Simulation summary

WMoSe4 (Pmma)
functional: HSE06@PBE
computed E_gap: 1.20 eV
measured: Mo0.5W0.5Se2 (monolayer, P63/mmc): optical gap 1.65 eV (monolayer, 12 K, photoluminescence)

AlGa3B2P6 (Pm, No. 6)
functional: HSE06@PBE
computed E_gap: 1.59 eV

WSSe (Cm), sheet, 1 layer
functional: r2SCAN+rVV10
computed E_gap: 1.83 eV
measured: WSSe (P3m1): optical gap 1.9 eV (film, 1 layer, 0 K, photoluminescence)

KIn2Ga2 intermetallic (I4/mmm, No. 139), (100) face, 6.9-Å-thick slab
functional: PBEsol
computed E_gap: 0.00 eV

PbSi2C3 (Imm2), (100) surface, 6.5 Å film
functional: HSE06
computed E_gap: 1.02 eV

In3AlAs3Sb (Amm2)
functional: PBE
computed E_gap: 0.00 eV

ordered TiSi0.5Ge0.5 (100) (C2/m, No. 12), 8.7-Å-thick slab
functional: r2SCAN
computed E_gap: 0.00 eV

CaZrNb2O8 (calcium zirconium niobium oxide) (C2, No. 5)
functional: HSE06@PBE
computed E_gap: 5.15 eV

HfZrC2 (P4/nmm), (100) surface, 8.2 Å film
functional: PBE
computed E_gap: 0.00 eV

hexagonal NiS (10-10), 11.9-Å-thick slab
functional: WC
computed E_gap: 0.00 eV
measured: bulk NiS (hexagonal NiAs-type, low-temperature phase, P63/mmc): band gap 0.15 eV (single crystal, optical reflectivity)

In2AlPAs2 (010) (Cm, No. 8), 6.3-Å-thick slab
functional: r2SCAN
computed E_gap: 0.86 eV

NbNBr (P3m1), sheet, 3 layers
functional: PBE+D3(BJ)
computed E_gap: 0.00 eV

WMoSe3Te (C2/m)
functional: PBE
computed E_gap: 0.60 eV

D019 Ti3Sn (P63/mmc)
functional: PBE
computed E_gap: 0.00 eV

cubic Ag2O (111) (Pn-3m, No. 224), 11.1-Å-thick slab
functional: PBE
computed E_gap: 0.36 eV
measured: bulk Ag2O (Pn-3m): band gap 1.2 eV

WGeSi, (001) surface slab, ~12 Å thick ({101} of the parent tetragonal lattice)
functional: PBEsol
computed E_gap: 0.00 eV